At the PBEsol level, KAsO3 [R-3] shows a static k value of 8.5.
Experimentally, SrAl2O4 (P21) has a volume of 13.71 Å³/atom (diffraction). At the PBEsol level, SrAl2O4 [P21/m] shows a volume of 11.1 Å^3/atom.
According to r2SCAN, tetragonal SiS2 [I-42d, tetragonal] (-4.5% [001] uniaxial strain) has a theoretical minimum direct band gap of 3.732 eV.
At the PBEsol+DMFT level, V2CuS4 [Imm2, orthorhombic] (under 5 GPa) shows a max. long-lived d moment (PM state) of 0.415 μ_B, a largest unscreened (instantaneous) d-shell local moment of 1.828 μ_B and a quasiparticle mass renormalisation of 1.449.